| Formula | Space group | System | Functional | Result | experiment |
|---|---|---|---|---|---|
| As₄SeO | Pc, monoclinic | at 1 GPa | r²SCAN+D3(BJ) | density of states within about 0.4 eV of the Fermi energy 0.306 states/eV per atom | - |
| SnTiSr₂O₆ | P4/mmm, tetragonal | +3.38% shear strain between [001] and [100] | PET-OMAD-S+D3(BJ) (machine-learned potential) | E_strain 4.232 meV per atom; shear stress 3.255 GPa | - |
| TaVO5 | Pmn21 | - | DFT (LDA) | harmonic mean of the directional hole effective masses 2.279 m₀ | - |
| Mo₂NbW | C2/m, monoclinic | - | PET-OMat-S (machine-learned potential) | enthalpy of formation -0.06 eV/atom | - |
| GaScY₂N₄ | R3̄m, rhombohedral | -4.5% uniaxial strain along [1-100], other dimensions held | DFT-r2SCAN | nearest-neighbor distance averaged over all atoms 2.208 angstrom; min. Y–1NN distance 2.319 angstrom; distance from Y to its farthest first-shell neighbor 2.369 angstrom | - |
| HfZrGa6 | I4mm | - | DFT-PBEsol | cell volume per atom 16.6 A^3/atom | - |
| BiSbSe₂I₂ | Pmn2₁, orthorhombic | -2.25% biaxial strain in the (010) plane | PBE+D3(BJ) | cell volume per atom 30.4 A^3/atom | - |
| InN | P6̄m2, hexagonal | - | r²SCAN+D4 | density of states within about 0.2 eV of the Fermi energy 0.079 states/eV per atom; energy relative to wurtzite 565.2 meV per atom | - |
| Mo₂Se₃Te | P3m1, trigonal | - | PBE+D3(BJ) | calculated band gap Eg 0.57 eV | Mo2Se3Te (alloy, P63/mmc): optical gap 1.42 eV (1 layer, photoluminescence peak) |
| Ni₈SiGe₃ | P6̄m2, hexagonal | - | DFT-PBE | density 8.442 g/cm³; nearest-neighbor distance averaged over all atoms 2.377 angstrom; unit-cell parameter a 4.001 angstrom; c lattice constant 10.15 angstrom; first-shell ⟨d⟩ at the Ni site 2.581 angstrom | - |
| SnSiO₄ | C2, monoclinic | -2.4% biaxial strain in the (010) plane | PBE+D3(BJ) | cell volume per atom 15.7 A^3/atom | - |
| PdPt₃Si₄ | Pm, monoclinic | - | PET-OMAD-S (machine-learned potential) | cell volume per atom 14.8 A^3/atom | - |